Calculated properties

GAM predicts that MnIr4CuGe2 in P4/mmm (remark: not the ground state; doubtful) has a total magnetic moment per atom of 0.00 μB per atom. HSE06 hybrid DFT gives Zn2GePbP4 in I-4 a calculated band gap of 1.09 eV. PBEsol+DMFT predicts that ordered FeSn0.5Si0.5 in P4/mmm, no. 123 (lattice parameters set to Fe2GaSi values) has a maximum long-time d-shell magnetic moment in the paramagnetic phase of 0.127 μB, a largest unscreened (instantaneous) d-shell local moment of 1.554 μB and a quasiparticle mass renormalization of 1.276. TM predicts that C10H22Cl4Se2Sn in C2/c, no. 15 (at 2 gigapascals) has a calculated band gap of 3.14 eV. vdW-DF2 predicts that B5P2Bi2Sb in R3m, no. 160 has a calculated band gap of 0.33 eV. DFT-LDA predicts that B4 MgS (B4-type starting model) (remark: doubtful: it includes the strain energy of another functional's geometry) has an E_form of -1.52 eV atom⁻¹. In experiments on MgS (Fm-3m), the formation enthalpy is -346 kJ/mol, or -1.793 eV/atom (298.15 K). DFT (PBEsol) predicts that Cd4Hg2SeTe5 in Cm, no. 8 has a volume of 33.3 Å³ per atom. DFT (PBEsol) gives AgCuHgZrS4 in I-4, no. 82 an E_form of -0.63 eV atom⁻¹. r2SCAN meta-GGA gives trirutile CoTa2O6 a density of 8.328 g/cc, a mean distance to the closest neighbouring atom of 1.993 Å, an a-axis lattice constant of 4.749 Å, a unit-cell edge length c of 9.137 Å and an average Co-site bond length (6 nearest neighbors) of 2.100 Å. In experiments on it, a = 4.737, c = 9.176 Å (trirutile, 300 K, powder XRD Rietveld refinement). r2SCAN meta-GGA gives IrCu2Te6 in P-31m, no. 162 an E_form of -0.11 eV atom⁻¹. DFT (PBEsol) predicts that Bi2SiN2O2 in P-3m1, no. 164 has an Im(ñ) at 193 nm of 1.794. r2SCAN meta-GGA gives NaLiV2Se3S in C2/m, no. 12 (+3% biaxial strain parallel to (001)) a CBM effective mass of 0.89 m_e. vdW-DF3-opt1 predicts that ordered Al0.75Ga0.25 in Pm-3m, no. 221 (remark: doubtful) has a density of electronic states g(E) within roughly 0.2 eV on either side of the Fermi level of 0.394 states/eV per atom. r2SCAN0 predicts that Zr2TiS3Se3 in R3 (+1% uniaxial strain along [11-20], other dimensions held) has a calculated minimum direct band gap of 2.370 eV. r2SCAN meta-GGA gives ordered ReSi0.5Ge0.5 in P2_1, no. 4 a density of electronic states g(E) within roughly 0.2 eV on either side of the Fermi level of 0.658 states/eV per atom, a Hill shear modulus of 88.78 GPa, an E_Hill of 237.7 GPa, a νH of 0.339, an aggregate compressional wave velocity VP of 5.116 km s⁻¹ and a transverse elastic wave velocity in the polycrystal of 2.528 km s⁻¹. r2SCAN meta-GGA predicts that NiPtAg4Cu10 in Pm, no. 6 (-1.5% [001] uniaxial strain) has a longest Ag–neighbour distance in the first coordination sphere of 2.874 Å and a mean transverse strain ε_trans of 0.461 %. LDA (VWN) gives Au7Co in Fm-3m (on the lattice of Ir7Co) a total magnetic moment per atom of 0.14 μB per atom. SCAN predicts that LuCo in Cmcm (remark: doubtful: the average over energy may be far from the value at the Fermi level itself, and can even change the other way) has a density of electronic states g(E) within roughly 0.2 eV on either side of the Fermi level of 0.892 states/eV per atom. r2SCAN meta-GGA predicts that HfZrTi2Mn2Ru2 in P-4m2, no. 115 (remark: doubtful) has a density of electronic states g(E) within roughly 0.2 eV on either side of the Fermi level of 0.713 states/eV per atom, a spin polarisation in the vicinity of the Fermi level of -71.24 % and a max. atomic spin moment ms of 1.835 μB. MACE-MPA-0 (machine-learned potential) predicts that Li5CuO2Te in P4/mmm, no. 123 has an elastic constant C44 of 22.33 GPa, a νH of 0.296, an aggregate compressional wave velocity VP of 5.212 km s⁻¹, a transverse elastic wave velocity in the polycrystal of 2.804 km s⁻¹ and a Debye temperature ΘD from the average sound velocity of 376.6 K. r2SCAN meta-GGA gives Ti10Mn8FeCu in I4/mmm, no. 139 (remark: doubtful: the cells may be in different spin or electronic states, so their differences needn't come from the stated change) a volume of 13.1 Å³ per atom. PET-OMat-S+D3(BJ) (machine-learned potential) gives Ba2BiTaO6 in C2/m (-1.5% uniaxial strain along [010]) a strain energy per atom of 1.642 meV per atom and a uniaxial normal stress (compression negative) of -2.212 GPa. r2SCAN+D3(BJ)-ATM predicts that C7H4BrNO in P21 has a volume of 11.6 Å³ per atom. As measured, it has a volume of 11.71 Å³/atom (100 K, diffraction). MACE-MPA-0 (machine-learned potential) gives MgGaF5 in C2/c, no. 15 a volume of 12.5 Å³ per atom.